When chalcopyrite AgAlS<sub>2</sub> (-1% biaxial strain parallel to (100)) is calculated with BEEF-vdW, the average volume per atom is 21.9 Å³/atom. In experiments on unstrained AgAlS2 (I-42d), the volume is 20.80 Å³/atom (diffraction). When VCu<sub>3</sub> (Pmmn, No. 59) is calculated with r2SCAN, the density of states N(E) averaged over approximately E<sub>F</sub> ± 0.2 eV is 0.496 states/eV per atom, the Hill-averaged shear modulus G<sub>H</sub> is 69.23 GPa, the Hill-averaged Young's modulus is 184.1 GPa, the relative energy E<sub>rel</sub> (reference: Fm-3m structure) is -5.83 meV per atom, the Poisson's ratio (Voigt–Reuss–Hill average) is 0.330 and the polycrystalline P-wave velocity is 5.684 km s⁻¹. When Cs<sub>2</sub>NbBr<sub>4</sub>I<sub>2</sub> (I4/mmm, No. 139) is calculated with rSCAN (remark: doubtful: it includes the strain energy of another functional's geometry), the heat of formation is -1.51 eV atom⁻¹. When La<sub>4</sub>Ga<sub>2</sub>O (I4/mmm, No. 139) is calculated with MACE-MPA-0 (machine-learned potential) (remark: without LO-TO splitting), the ω<sub>max</sub>(Γ) is 287 cm⁻¹. We ran PBEsol on Ba<sub>2</sub>CrNbO<sub>6</sub> (Fm-3m, No. 225) ([111] axis strained uniaxially by -0.8%) (remark: not the ground state) and found that its effective mass of electrons is 0.57 mₑ. We ran MACE-MPA-0 (machine-learned potential) on hexagonal close-packed Ni (-3% biaxial strain parallel to (10-10)) (remark: without LO-TO splitting) and found that its ω<sub>max</sub>(Γ) is 322 cm⁻¹. When C<sub>8</sub>H<sub>6</sub>N<sub>2</sub>O<sub>2</sub>Te<sub>4</sub> (P-1, No. 2) (pressure: 4 GPa) is calculated with r2SCAN+D3(BJ), the a is 3.748 Å, the lattice parameter b is 6.587 Å, the c is 11.26 Å, the ρ<sub>calc</sub> is 4.230 g/cm3, the mean nearest-neighbor separation is 1.367 Å and the minimum first-shell distance around H is 1.086 Å. When Ti2Cu3 (P4/nmm) is calculated with SOGGA, the density of states N(E) averaged over approximately E<sub>F</sub> ± 0.2 eV is 0.484 states/eV per atom, the spin polarisation near the Fermi level is -5.54 % and the maximum atom-resolved spin moment is 0.242 Bohr magnetons.